Simulation summary

DFT (LDA) gives trigonal GaB₂N₂P (space group P3m1) a theoretical band gap of 0.56 eV. B3LYP gives tetragonal SrCaTi₂O₆ (space group I4̄2m) (+3% shear strain between [100] and [001]) a theoretical band gap of 4.14 eV. HSEsol predicts that orthorhombic SnGeO₄ (space group Cmmm) has a theoretical band gap of 2.80 eV. DFT-HSE06 gives Ca2TiVO6 (space group P4/mmm) (at 4.5 GPa) a theoretical band gap of 0.00 eV. GLLB-SC predicts that monoclinic YGa₃N₄ (space group Pm) (on the lattice of InGa3N4) has a theoretical band gap of 2.63 eV. PBE0@PBE predicts that SrAl2HfO6 (space group Imm2) has a theoretical band gap of 6.66 eV. DFT-HSE06 predicts that tetragonal lithium gallate (LiGaO₂) (space group P4₁2₁2) (on the lattice of LiInO2) has a theoretical band gap of 4.42 eV. As measured, unstrained LiGaO2 (Pna21) has a band gap of 5.2 eV. DFT-PBEsol predicts that wurtzite indium nitride (+2% biaxial strain in the (10-10) plane) has a theoretical band gap of 0.00 eV. In experiments on unstrained InN (wurtzite, P63mc), the band gap is 0.7 eV (298 K, approximate). DFT (LDA) gives monoclinic Al₃As₂Sb (space group Cm) (on the lattice of Ga3As2Sb) a theoretical band gap of 1.00 eV. HSE06@PBE gives hexagonal boron nitride (BN) (space group P6̄m2) (+3% biaxial strain in the (0001) plane) a theoretical band gap of 5.47 eV. As measured, unstrained BN (P-6m2) has an optical gap of 6.04 eV (deep-UV cryogenic micro-photoluminescence of the exciton). HSE06@PBE gives tetragonal AgBiO₂ (space group P4mm) a theoretical band gap of 1.05 eV. DFT-HSE06 predicts that Sb2Te3 (space group R-3m) (+1% biaxial strain in the (0001) plane) (remark: doubtful: the step to a band edge, which was taken from another method's bands, may not hold here) has a theoretical band gap of 0.00 eV. As measured, unstrained Sb2Te3 (R-3m) has a band gap of 0.3 eV (300 K). revPBE gives monoclinic TaNbV₂O₁₀ (space group Pm) (-2% uniaxial strain along [010]) a theoretical band gap of 1.60 eV. RPBE predicts that In3PAs2 (space group P3m1) (-1.5% biaxial strain in the (0001) plane) has a theoretical band gap of 0.00 eV. In the lab, unstrained In3PAs2 (alloy, F-43m) shows a band gap of 0.7 eV (0 K, transmission edge and photoluminescence). DFT-PBE gives trigonal lanthanum yttrium oxide (LaYO₃) (space group P3m1) a theoretical band gap of 4.02 eV. DFT-HSE06 predicts that orthorhombic Ga₂Al₂SbAs₃ (space group Amm2) (+1.5% uniaxial strain along [010]) has a theoretical band gap of 1.13 eV. vdW-DF-cx predicts that skutterudite iridium triantimonide (+1.6% uniaxial strain along [111], other dimensions held) (remark: doubtful: the gap is so narrow that the bands may be crossed or inverted) has a theoretical band gap of 0.07 eV. HSE06@PBE predicts that cubic Sn₃SiC₄ (space group P4̄3m) (+1% biaxial strain in the (001) plane) has a theoretical band gap of 2.25 eV. PBE0@PBE gives rhombohedral PbSnCl₄ (space group R3̄m) (-1.2% biaxial strain in the (11-20) plane) a theoretical band gap of 4.61 eV. HSE06@PBE gives ZnTe (space group F-43m) a theoretical band gap of 1.90 eV. When ZnTe (F-43m) is measured, the band gap is 2.26 eV (cubic, 300 K). HSE03 predicts that tetragonal BaPbTi₂O₆ (space group P4/mmm) has a theoretical band gap of 2.87 eV. HSE06@PBE predicts that monoclinic Ga₄Al₂SbPAs₄ (space group C2) (-2% biaxial strain in the (001) plane) has a theoretical band gap of 1.30 eV. rev-vdW-DF2 gives CoGe (space group R-3m) (-0.5% biaxial strain in the (11-20) plane) a theoretical band gap of 0.00 eV. Experiment gives unstrained CoGe (P213) a band gap of 0 eV (metallic, no gap). GW (G0W0@PBE) predicts that monoclinic Sn₂Ge₂SSe₃ (space group Pm) has a theoretical band gap of 0.77 eV. GFN1-xTB (tight binding) predicts that a sheet of Nb2MoWS8 (-1% biaxial strain in its plane) has a theoretical band gap of 0.00 eV. DFT-PBE predicts that orthorhombic VW₃Ge₄Si₄ (space group Imm2) (at 5 GPa) has a theoretical band gap of 0.00 eV. DFT-PBEsol gives orthorhombic Ge₄C (space group Imma) a theoretical band gap of 0.00 eV. DFT-r2SCAN predicts that macedonite (lead titanate) has a theoretical band gap of 2.04 eV. DFT-PBEsol gives α-sodium iridate (+1.2% uniaxial strain along [010]) a theoretical band gap of 0.00 eV. In experiments on unstrained Na2IrO3 (monoclinic layered honeycomb, C2/m), the band gap is 0.34 eV (single crystal, 130 K, angle-integrated photoemission with in-situ potassium deposition). PBE+D3(BJ) predicts that monoclinic silver diphosphide (AgP₂) (space group P2₁/c) has a theoretical band gap of 0.56 eV. DFT-r2SCAN gives monoclinic titanium orthosilicate (TiSiO₄) (space group P2) (-1.5% biaxial strain in the (001) plane, other dimensions held) a theoretical band gap of 4.49 eV. HSE03 gives trigonal Sc₅AlN₆ (space group P31m) (on the lattice of Ga5AlN6) a theoretical band gap of 3.93 eV.